{"formula": "La3Pt2AuIn3", "sg": "#189", "xc": "r2SCAN+rVV10", "V/N [Å³/atom]": 24.0}
{"formula": "B5As3Sb2", "sg": "#5", "xc": "r2SCAN+D3(BJ)", "formation enthalpy [eV/atom]": 0.09}
{"formula": "La3Pt2Ge4", "sg": "#12", "xc": "r2SCAN meta-GGA", "minimum nearest-neighbour distance [Å]": 2.458}
{"formula": "IrB", "sg": "#129", "case": "(100) surface plane, 8.5 Å film", "xc": "DFT (PBEsol)", "remark": "doubtful", "density of states N(E) averaged over approximately E_F ± 0.2 eV [states/eV per atom]": 0.495}
{"formula": "NbW4Mo", "sg": "#12", "case": "(100) surface plane, 7.8 Å film", "xc": "DFT (PBEsol)", "surface energy per unit area [J/m2]": 3.76}
{"formula": "ordered Rb0.5K0.5Cl", "sg": "#225", "case": "(110) surface plane, 5.4 Å film", "xc": "OFR2", "CBM depth below vacuum [eV]": 1.02}
{"formula": "KTlS3", "sg": "#9", "case": "substitutional N on the S site (next to 2 S), 1 in 18", "xc": "DFT (PBEsol)", "total magnetization of the cell [μB]": 1, "largest on-site spin moment [μB]": 0.343}
{"formula": "Hf2ZrMo3N6", "sg": "#189", "case": "(10-10) surface plane, 13.2 Å film", "xc": "PET-OMat-S (machine-learned potential)", "surface energy per unit area [J/m2]": 1.87}
{"formula": "NbWMo2Se8", "sg": "#44", "case": "neutral Mo antisite on the Se site (site 4 of 4), 24-atom cell", "xc": "HSEsol", "density of states N(E) averaged over approximately E_F ± 0.4 eV [states/eV per atom]": 0.051}
{"formula": "Mg2Y3In", "sg": "P4/mmm", "case": "(110) surface, 5.3 Å film", "xc": "r2SCAN+D3(BJ)-ATM", "density of states N(E) averaged over approximately E_F ± 0.2 eV [states/eV per atom]": 1.414}
{"formula": "NaLuSe2", "sg": "#166", "case": "(11-20) surface plane, 10.0 Å film", "xc": "TM", "computed minimum direct energy gap [eV]": 1.774}
{"formula": "Ge6SiC", "sg": "#160", "case": "neutral Ge vacancy (site 1 of 6), 32-atom cell, from the pure elements", "xc": "HSE06 hybrid DFT", "remark": "doubtful: it includes the strain energy of another functional's geometry", "formation enthalpy [eV]": 2.63}
{"formula": "Rh5Ge2Si", "sg": "#55", "xc": "DFT (PBEsol)", "computed E_g [eV]": 0.00}
{"formula": "Ba5Sr2", "case": "(11-20) film, about 10 Å thick ({110} on the underlying cubic axes), with K for the outermost Ba", "xc": "DFT (PBEsol)", "work function [eV]": 2.37}
{"formula": "Ag2Cu5", "sg": "#139", "case": "(001) surface plane, 11.9 Å film", "xc": "vdW-DF2", "work function [eV]": 4.71}
{"formula": "BaZrIr", "sg": "P4/nmm", "case": "(100) surface, 11.7 Å film", "xc": "DFT-LDA", "density of states N(E) averaged over approximately E_F ± 0.2 eV [states/eV per atom]": 1.224}
{"formula": "Pt2Pd7", "sg": "#189", "case": "(10-10) surface plane, 19.7 Å film", "xc": "DFT (PBEsol)", "surface energy per unit area [J/m2]": 1.75}
{"formula": "In2S3", "sg": "#44", "measured": "In2S3 (beta, tetragonal, I41/amd): band gap = 2.0 eV (single crystal, optical absorption)", "xc": "HSE06 hybrid DFT", "computed E_g [eV]": 1.89}
{"formula": "Mg2Au3Ag3", "sg": "Immm", "xc": "r2SCAN-L", "remark": "doubtful: it includes the strain energy of another functional's geometry", "formation enthalpy [eV/atom]": -0.24}
{"formula": "Ba2ZnSn", "sg": "Fm-3m", "xc": "MACE-MPA-0+D3(BJ) (machine-learned potential)", "longitudinal acoustic velocity (polycrystalline average) [km s⁻¹]": 3.122, "aggregate shear-wave velocity V_S [km s⁻¹]": 1.830, "Debye temperature from elastic constants [K]": 184.6}
{"formula": "Ag4BiSb", "sg": "#216", "case": "neutral N in an interstitial position, 24-atom cell", "xc": "DFT (PBEsol)", "density of states N(E) averaged over approximately E_F ± 0.4 eV [states/eV per atom]": 0.348}
{"formula": "FeSi-type RuSi", "case": "substitutional Ta on the Ru site, 1 in 16", "xc": "DFT (PBEsol)", "computed HOMO-LUMO gap [eV]": 0.000}
{"formula": "MgTl2Cl4", "sg": "#12", "case": "(001) surface plane, 15.1 Å film", "xc": "HISS", "ionization potential (IP) [eV]": 7.16}
{"formula": "TaNbP2", "sg": "C2", "case": "Ti substituting for Nb (site 1 of 2), 16.7% Ti", "xc": "r2SCAN meta-GGA", "lattice parameter a [Å]": 4.707, "unit cell dimension b [Å]": 11.42, "c-axis lattice parameter [Å]": 7.435, "average distance from the dopant site to its 6 nearest neighbors [Å]": 2.520, "atomic volume change ΔΩ/Ω_0 [%]": -0.214}